Within rev-vdW-DF2, tetragonal Ba1 Br1 K3 Se2 in P4/mmm is found to have an atomic volume of 41 Å³ per atom. orthorhombic O8 Ti3 Zr1 in C222 (+0.5% uniaxial strain along [010]) was studied in rigid-ion Morse (force field), where its atomic volume equals 12 Å³ per atom. tetragonal Ge2 N3 O4 Sc3 in I-4m2 was studied in DFT-PBEsol, where its atomic volume equals 11 Å³ per atom. Within MACE-MPA-0 (machine-learned potential), Ti7NiSi8 in Cm (+1.6% biaxial strain in the (100) plane) is found to have an atomic volume of 15 Å³ per atom. Within rSCAN, trigonal Be2 Mg1 P2 in P-3m1 is found to have an atomic volume of 14 Å³ per atom. RhO2 in P42/mnm was studied in DFT-PBEsol, where its atomic volume equals 10 Å³ per atom. Within r2SCAN+D3(BJ), orthorhombic Se in Pmma (-1.5% biaxial strain in the (001) plane) is found to have an atomic volume of 23 Å³ per atom. As measured, unstrained Se (P21/c) has a volume of 30.28 Å³/atom (diffraction). Within MACE-MPA-0 (machine-learned potential), cubic ZnS is found to have an atomic volume of 20 Å³ per atom. When it is measured, the volume is 19.84 Å³/atom (diffraction). tetragonal Bi1 O3 Sc1 in P4mm (at 2 GPa) was studied in rev-vdW-DF2, where its atomic volume equals 14 Å³ per atom. Experimentally, Bi1 O3 Sc1 (C2) at ambient pressure has a volume of 13.73 Å³/atom (diffraction). Within EAM (force field), hcp Au is found to have an atomic volume of 17 Å³ per atom. In the lab, Au (P63/mmc) shows a volume of 17.77 Å³/atom (diffraction). tetragonal Li1 N1 Pb1 in P42/mmc (at 3 GPa) was studied in DFT-PBE, where its atomic volume equals 17 Å³ per atom. Within DFT-PBEsol, orthorhombic Mg3 Mn4 O7 in Immm (-3.6% biaxial strain in the (100) plane) is found to have an atomic volume of 10 Å³ per atom. tetragonal Al2 Lu1 O6 Sc1 in I-42m was studied in MACE-MPA-0 (machine-learned potential), where its atomic volume equals 10 Å³ per atom. Within DFT-PBE, hexagonal LiO in P63/mmc is found to have an atomic volume of 8 Å³ per atom. In experiments on it, the volume is 8.47 Å³/atom (diffraction). Within rigid-ion Morse (force field), tetragonal Mg1 O2 Zn1 in P-4m2 (-1.5% biaxial strain in the (001) plane) is found to have an atomic volume of 12 Å³ per atom. wurtzite CdTe in P63mc was studied in PBE+SOC, where its atomic volume equals 36 Å³ per atom. Measurements on CdTe (F-43m) find a volume of 34.01 Å³/atom (diffraction). Within PET-OMat-S (machine-learned potential), monoclinic Ag1 Ni1 S2 Se2 in P2/m is found to have an atomic volume of 19 Å³ per atom. rhombohedral As2 In7 P5 in R3m was studied in MACE-MPA-0 (machine-learned potential), where its atomic volume equals 28 Å³ per atom. Within DFT-PBEsol, hexagonal-diamond Ge in P63/mmc is found to have an atomic volume of 23 Å³ per atom. Experimentally, Ge (Fd-3m) has a volume of 22.63 Å³/atom (diffraction). rhombohedral Hg1 S2 Zn1 in R3m (+3% biaxial strain in the (0001) plane) was studied in Stillinger-Weber (force field), where its atomic volume equals 23 Å³ per atom. monoclinic In6 Se7 in P21/m (at 1 GPa) was studied in DFT-r2SCAN, where its atomic volume equals 26 Å³ per atom. When In6 Se7 (P21) at ambient pressure is measured, the volume is 25.55 Å³/atom (diffraction). Within DFT-PBEsol, InGa2AsSb2 in Cm (+2.4% uniaxial strain along [100]) is found to have an atomic volume of 29 Å³ per atom. orthorhombic Nb6 W1 in Fmmm (+1.2% uniaxial strain along [100]) was studied in GFN1-xTB (tight binding), where its atomic volume equals 19 Å³ per atom. SrTiO3 in P4mm was studied in CHGNet 0.3.0 (machine-learned potential), where its atomic volume equals 12 Å³ per atom. Experimentally, SrTiO3 (Pm-3m) has a volume of 11.91 Å³/atom (diffraction). Within rigid-ion Morse (force field), Si2GeO6 in C222 (-2% biaxial strain in the (010) plane) is found to have an atomic volume of 15 Å³ per atom. rhombohedral C2 Ta1 W1 in R-3m was studied in PET-MAD-S 1.6 (machine-learned potential), where its atomic volume equals 11 Å³ per atom. Ti2Ag in I4/mmm (+1.5% uniaxial strain along [110]) was studied in PET-OMat-S (machine-learned potential), where its atomic volume equals 17 Å³ per atom. trigonal O3 Pr1 Sm1 in P3m1 was studied in SevenNet-l3i5 (machine-learned potential), where its atomic volume equals 16 Å³ per atom. tetragonal I3 K1 Sr1 in P4/mbm was studied in DFT-PBE, where its atomic volume equals 50 Å³ per atom. Within rev-vdW-DF2, trigonal B1 Ga1 N1 P1 in P3m1 (at 1.5 GPa) is found to have an atomic volume of 13 Å³ per atom. Within SevenNet-l3i5 (machine-learned potential), rhombohedral Cd2 Ge1 O6 Sn1 in R3 is found to have an atomic volume of 13 Å³ per atom. Within DFT-PBE, Ba2HfMnO6 in P4/mmm (remark: not the ground state) is found to have an atomic volume of 14 Å³ per atom.